Simulation summary

1. Mo2TiSiC4 (space group P3m1): BLYP (remark: doubtful: it includes the strain energy of another functional's geometry) formation energy -0.03 eV per atom
2. HfSi3C4 (space group Amm2): MVS mean electron effective mass 0.40 electron masses
3. SnAl2Ru3 (space group P-3m1), cell parameters taken from Fe3Al2Sn: r²SCAN density of states within about 0.2 eV of the Fermi level 0.559 states/eV per atom
4. Ni3Fe6Si2Ge (space group Imm2): GGA-PBEsol net magnetic moment 1.14 μB per atom
5. NiMnCo2B2 (space group Fmm2), strained +0.75% in shear between [001] and [100]: AM05 net magnetic moment 0.81 μB per atom
6. FePt (space group Fddd): GGA-PBEsol density of states within about 0.4 eV of the Fermi level 0.956 states/eV per atom, spin polarisation near the Fermi level -41.89 %, largest spin moment on one atom 2.876 μB [expt.: FePt (CuAuI type, P4/mmm): ordered moment 2.8 μB (for Fe, 300 K, atomically ordered)]
7. Pd5Co (space group P-62m), +2.25% (10-10) biaxial strain: GGA-PBEsol volume 14.4 Å³ per atom
8. Cu10NiCo (space group C2/m): GGA-PBEsol volume 11.1 Å³ per atom
9. ScAsO3 (space group R3m): HSE06+BSE binding energy of the lowest direct exciton 0.907 eV, energy of the lowest bright exciton 5.065 eV, refractive index at 589 nm with excitons 2.157
10. Al2PSb (space group P3m1), at p = 4 GPa: r²SCAN volume 23.5 Å³ per atom
11. Ca2N2S (space group C2/c), under uniaxial strain of -0.8% in the [010] direction: GGA-PBEsol lowest optical phonon at the zone centre (negative if imaginary) 93.07 cm⁻¹
12. ScSnRbF6 (space group P1): PET-MAD-S 1.6 (machine-learned potential) (remark: doubtful) lowest optical phonon at the zone centre (negative if imaginary) 50.63 cm⁻¹
13. In2Ga2As2PSb (space group P2): HSE mean electron effective mass 0.04 electron masses
14. LiCsS2 (space group Imm2): r²SCAN (remark: doubtful: it relaxed to a cell whose proportions differ from the given one's by over 8%) mean electron effective mass 0.82 electron masses
15. CaAg5In (space group I-4m2): PET-OMAD-S (machine-learned potential) formation energy -0.20 eV per atom
16. Al3NPAs (space group Imm2), -3% (001) biaxial strain: HSE computed band gap 0.57 eV
17. AuAg3S2 (space group R32): DFT-LDA (remark: doubtful: it includes the strain energy of another functional's geometry) formation energy -0.01 eV per atom
18. CGe2Si2 (space group R3m): r²SCAN+rVV10 density of states within about 0.2 eV of the Fermi level 0.115 states/eV per atom
19. SrMg2InGa (space group Fmm2): r²SCAN lattice constant a 6.499 Å, lattice constant b 6.522 Å, lattice constant c 12.28 Å, density 4.093 g/cm³, mean distance to the nearest neighbour 2.892 Å, mean distance from Sr to its 16 nearest neighbours 3.679 Å
20. fergusonite TaLuO4 (space group C2/c), under uniaxial strain of -1.5% in the [001] direction: PET-MAD-S 1.6 (machine-learned potential) energy relative to the unstrained cell 2.416 meV/atom, uniaxial stress, positive in tension -4.310 GPa
21. PbFe3Ge2 (space group P-6m2): r²SCAN volume 16.8 Å³ per atom
22. GaGeSb (space group P-3m1): HSE density of states within about 0.2 eV of the Fermi level 0.044 states/eV per atom, shear modulus (Hill average) 37.12 GPa, Young's modulus (Hill average) 91.20 GPa, elastic constant C11 107.0 GPa, elastic constant C12 31.13 GPa, elastic constant C13 26.02 GPa
23. Gd2AsO2 (space group I4/mmm): WC density of states within about 0.2 eV of the Fermi level 0.174 states/eV per atom, spin polarisation near the Fermi level -2.80 %, largest spin moment on one atom 6.887 μB
24. Al2CS (space group P-4m2), at p = 3 GPa: GGA-PBEsol computed band gap 0.29 eV
25. Fr2BaSrF6 (space group Fm-3m), -1% biaxial strain in the (111) plane: r²SCAN volume 23.7 Å³ per atom
26. AlInNbHf (space group P4mm): HSE elastic constant C13 78.63 GPa, elastic constant C33 204.6 GPa, elastic constant C44 93.18 GPa, Poisson's ratio (Hill average) 0.270, longitudinal speed of sound in a polycrystal 4.909 km/s, transverse speed of sound in a polycrystal 2.755 km/s
27. Mg2SO (space group Cmmm): r²SCAN+D3(BJ) computed band gap 2.87 eV
28. Al4Ga3InP8 (space group R3m): MACE-MPA-0 (machine-learned potential) shear modulus (Hill average) 40.82 GPa, Young's modulus (Hill average) 105.7 GPa, elastic constant C11 150.2 GPa, elastic constant C12 59.85 GPa, elastic constant C13 48.33 GPa, elastic constant C33 158.7 GPa
29. VInCaF6 (space group P312), under uniaxial strain of -1.5% in the [0001] direction: GGA-PBEsol (remark: without LO-TO splitting) highest zone-center phonon frequency 491 cm⁻¹
30. L12 GaFe3 (space group Pm-3m): r²SCAN lattice constant a 3.641 Å, density 8.162 g/cm³, mean distance to the nearest neighbour 2.575 Å, shortest distance from Fe to its first shell of neighbours 2.575 Å, longest distance from Fe to its first shell of neighbours 2.575 Å [expt.: a = 3.679 Å (diffraction)]
31. InK3I4 (space group I4/mmm), +3% axial strain along [100] at fixed cross-section: r²SCAN mean distance to the nearest neighbour 3.527 Å, shortest distance from In to its first shell of neighbours 3.522 Å, longest distance from In to its first shell of neighbours 3.636 Å
32. PtTi2S2Se4 (space group P3m1), cell parameters taken from Sn2PtS2Se4: HSE (remark: doubtful) computed smallest direct gap 0.266 eV